PET-MAD-S 1.6 (machine-learned potential) gives Al6TaTi (space group Cmmm, no. 65) a volume of 16 Å³ per atom.

GGA-PBEsol gives LaLuO3 (space group P3m1, no. 156) ((0001) in-plane biaxial strain of +0.75%) a volume of 14 Å³ per atom.

PET-MAD-S 1.6 (machine-learned potential) predicts that FNbP (space group Cmmm, no. 65) (uniaxially strained by -2.4% along [010]) has a volume of 16 Å³ per atom.

SevenNet-l3i5 (machine-learned potential) predicts that NbP (space group I41md, no. 109) has a volume of 16 Å³ per atom.

As measured, unstrained Na2S (Fm-3m) has a volume of 23.39 Å³/atom (diffraction). DFT-LDA gives antifluorite Na2S (space group Fm-3m, no. 225) ((001) in-plane biaxial strain of -1.6%) a volume of 21 Å³ per atom.

GGA-PBE predicts that Cr2MoO9 (space group P4/mmm, no. 123) has a volume of 13 Å³ per atom.

GGA-PBE predicts that TaW (space group Amm2) has a volume of 17 Å³ per atom.

SevenNet-l3i5 (machine-learned potential) gives FeLa2NaO6 (space group R-3, no. 148) a volume of 13 Å³ per atom.

GGA-PBE gives NaW7 (space group P-4m2, no. 115) ((110) in-plane biaxial strain of -1.5%) a volume of 16 Å³ per atom.

GGA-PBE predicts that Mg2O3Zn (space group I4/mmm, no. 139) ((001) in-plane biaxial strain of +0.75%) has a volume of 10 Å³ per atom.

In the lab, HgK4P2 (R-3m) shows a volume of 35.78 Å³/atom (diffraction). SevenNet-l3i5 (machine-learned potential) predicts that HgK4P2 (space group R-3m, no. 166) has a volume of 37 Å³ per atom.

GGA-PBEsol gives CsLaSe6Ti2 (space group P-6m2, no. 187) a volume of 24 Å³ per atom.

rev-vdW-DF2 predicts that Mo2STe3 (space group P3m1, no. 156) has a volume of 23 Å³ per atom.

GFN1-xTB (tight binding) gives LiAg3Cl2Br2 (space group P4mm) (-2% uniaxial strain along [100]) a volume of 22 Å³ per atom.

SevenNet-0 (machine-learned potential) gives CoMo2 (space group Fm-3m, no. 225) (pressure: 3 GPa) a volume of 15 Å³ per atom.

rev-vdW-DF2 gives B2NSb (space group P-6m2, no. 187) a volume of 15 Å³ per atom.

PET-OMat-S (machine-learned potential) predicts that YSc2AlN4 (space group I4/mmm) (+3% uniaxial strain along [100]) has a volume of 12 Å³ per atom.

rev-vdW-DF2 gives SeSn2Te (space group Amm2, no. 38) ((001) in-plane biaxial strain of -3%) a volume of 28 Å³ per atom.

r2SCAN+D3(BJ) gives WMo3SeTe7 (space group Pm) (+1.6% biaxial strain in the (001) plane) a volume of 25 Å³ per atom.

Measurements on unstrained FeSb2Sc6 (P-62m) find a volume of 21.81 Å³/atom (diffraction). GGA-PBEsol predicts that FeSb2Sc6 (space group P-62m, no. 189) ((0001) in-plane biaxial strain of -3%) has a volume of 20 Å³ per atom.

Experimentally, LaPt5 (P6/mmm) has a volume of 18.42 Å³/atom (diffraction). SevenNet-0 (machine-learned potential) gives LaPt5 (space group P6/mmm) a volume of 19 Å³ per atom.

DFT-LDA gives AlCo (space group Cm, no. 8) (remark: doubtful) a volume of 11 Å³ per atom.

SevenNet-l3i5 (machine-learned potential) gives O6Sr2TiZr (space group Pmm2, no. 25) a volume of 14 Å³ per atom.

GGA-PBEsol gives As3Sb (space group Pm) a volume of 23 Å³ per atom.

GGA-PBE predicts that C7GeSi6 (space group R3m, no. 160) has a volume of 11 Å³ per atom.

GGA-PBEsol gives CrFe2 (space group Fmmm, no. 69) ((001) in-plane biaxial strain of -0.5%) a volume of 11 Å³ per atom.

PBE+U gives CrO8ReSr4 (space group P4/mmm, no. 123) a volume of 14 Å³ per atom.

PET-OMAD-S (machine-learned potential) gives Sn2S3Te (space group C2) (at 1.5 GPa) a volume of 27 Å³ per atom.

GGA-PBEsol predicts that Ag2Na3 (space group P4/mmm, no. 123) (pressure: 2 GPa) has a volume of 22 Å³ per atom.

In the lab, AlLaO3 (R-3c) shows a volume of 11.05 Å³/atom (diffraction). SevenNet-l3i5+D3(BJ) (machine-learned potential) predicts that rhombohedral AlLaO3 has a volume of 11 Å³ per atom.

PBE+D3(BJ) gives CuF6GaK2 (space group Fm-3m, no. 225) (pressure: 3 GPa) a volume of 14 Å³ per atom.

Experimentally, SiO2 (P42/mnm) at ambient pressure has a volume of 7.75 Å³/atom (diffraction). PET-OMAD-S (machine-learned potential) gives stishovite (SiO2) (space group P42/mnm) (at 6 GPa) a volume of 8 Å³ per atom.